Simulation summary

According to PBEsol+D3, tetragonal ordered Mg₀.₅Zn₀.₅O (I4₁/amd) (uniaxial strain ε = +0.5% along [100]) has an average volume per atom of 9.4 Å³ per atom.
According to WC, 2H delafossite silver aluminium oxide ((0001) in-plane biaxial strain of +4.5%) has an average volume per atom of 12.0 Å³ per atom. Experimentally, unstrained AgAlO2 (P63/mmc) has a volume of 11.09 Å³/atom (diffraction).
According to MACE-MPA-0 (machine-learned potential), NbAs (I41md) has a Hill shear modulus of 96.13 GPa, a VRH-averaged elastic modulus E of 244.1 GPa, an elastic stiffness c11 of 323.8 GPa, an elastic stiffness c12 of 144.8 GPa, an elastic stiffness c13 of 115.6 GPa and an elastic stiffness c33 of 225.5 GPa.
At the PET-OMAD-S+D3(BJ) (machine-learned potential) level, trigonal ordered MoS₁.₅Se₀.₅ (P3m1) (+2.4% [112̄0]/[0001] shear strain) (remark: without LO-TO splitting) shows a top zone-centre optical mode of 461 cm-1.
According to HSEsol, rhombohedral tetraaluminium tricarbide (uniaxial strain ε = +2% along [0001]) has a computed band-gap energy of 2.09 eV. Experiment gives unstrained Al4C3 (R-3m) a band gap of 3.0 eV (approximate value).
At the PBE level, tetragonal silver tantalate shows an average volume per atom of 12.5 Å³ per atom. Experiment gives AgTaO3 (R3c) a volume of 12.10 Å³/atom (diffraction).
At the PBEsol level, cubic perovskite caesium cadmium fluoride ((001) in-plane biaxial strain of +1%) shows an average electron effective mass of 0.40 mₑ.
According to PBEsol, orthorhombic CsGeI₂Br (Pmmm) has an average electron effective mass of 0.19 mₑ.
According to revPBE+D3(BJ), monoclinic AgLiGeS₃ (P2₁) ((001) in-plane biaxial strain of -1%) has an average volume per atom of 20.0 Å³ per atom.
According to PBEsol, cubic ordered Sn₀.₂₅Si₀.₇₅C (P4̄3m) has an average volume per atom of 11.6 Å³ per atom.
At the GFN1-xTB (tight binding) level, wurtzite indium mononitride ((101̄0) in-plane biaxial strain of -1.5%) shows an E_strain of 3.138 meV atom⁻¹ and a direction-averaged in-plane stress σip (positive for tension) of -1.951 GPa.
At the MACE-MPA-0 (machine-learned potential) level, rhombohedral Cr₂Hf₃N₅ (R3̄m) shows an elastic stiffness c44 of 98.37 GPa, a Poisson's ratio (Voigt–Reuss–Hill average) of 0.313, an aggregate compressional wave velocity VP of 5.711 km/s, a speed of sound (shear waves, polycrystal) of 2.980 km/s and an elastic Debye temperature θD of 456.0 K.
At the r2SCAN+rVV10 level, rhombohedral LuLiRb₂Cl₆ (R3̄m) shows an orientationally averaged effective hole mass (harmonic average) of 1.676 mₑ.
At the rSCAN level, trigonal Al₄In₂PAs₅ (P3m1) (+3.6% [11̄00]/[112̄0] shear strain) shows a computed band-gap energy of 0.00 eV.
At the PET-OMAD-S+D3(BJ) (machine-learned potential) level, monoclinic silicon(IV) sulfide (SiS₂) (P2₁/c) ((100) in-plane biaxial strain of +1.5%) (remark: without LO-TO splitting) shows a top zone-centre optical mode of 593 cm-1. In the lab, unstrained SiS2 (bulk chain structure of edge-sharing tetrahedra, Ibam) shows a highest zone-centre phonon of 630 cm⁻¹ (Raman).
According to PW91, CuAlO2 (R3m) has an average volume per atom of 11.5 Å³ per atom. In experiments on CuAlO2 (R-3m), the volume is 10.04 Å³/atom (diffraction).
At the PET-OMat-S (machine-learned potential) level, cubic AlCuAuNi (F4̄3m) shows an elastic stiffness c11 of 137.1 GPa, an elastic stiffness c12 of 155.6 GPa and an elastic stiffness c44 of 72.18 GPa.
At the PBEsol level, C14 Al₂Hf (P6₃/mmc) ((0001) in-plane biaxial strain of -0.8%) shows a DOS within ~0.4 eV of EF of 0.342 states/eV per atom, an E_strain of 2.042 meV atom⁻¹ and a direction-averaged in-plane stress σip (positive for tension) of -2.398 GPa.
According to PBEsol, tetragonal Nb₂S₅ (I4/mmm) (7.5 GPa) has a lattice parameter a of 6.543 Å, a lattice parameter c of 7.616 Å, a density of 3.525 g/cc, a mean nearest-neighbor separation of 2.253 Å and a minimum distance from Nb to any other atom of 2.155 Å.
According to PET-MAD-S 1.6 (machine-learned potential), KLiNb2O6 (C2) (+2.4% biaxial strain in the (001) plane) has an average volume per atom of 14.5 Å³ per atom.
According to PW91, monoclinic TaTiSi₄ (C2/m) ((001) in-plane biaxial strain of +1%) has a DOS within ~0.4 eV of EF of 0.415 states/eV per atom.
According to GW (G0W0@PBE), trigonal ordered Ge₀.₃₇₅Si₀.₆₂₅ (P3m1) has a computed band-gap energy of 0.82 eV.
At the MACE-MPA-0 (machine-learned potential) level, cubic InTi₃N₄ (Pm3̄m) shows a Hill shear modulus of 125.9 GPa, a VRH-averaged elastic modulus E of 323.6 GPa, an elastic stiffness c11 of 447.5 GPa, an elastic stiffness c12 of 152.0 GPa, an elastic stiffness c44 of 113.2 GPa and a Poisson's ratio (Voigt–Reuss–Hill average) of 0.285.
At the PBEsol level, rhombohedral ordered Ge₀.₇Si₀.₃ (R3m) ((101̄0) in-plane biaxial strain of +0.8%) (remark: doubtful: the gap is so narrow that the bands may be crossed or inverted) shows a computed band-gap energy of 0.11 eV.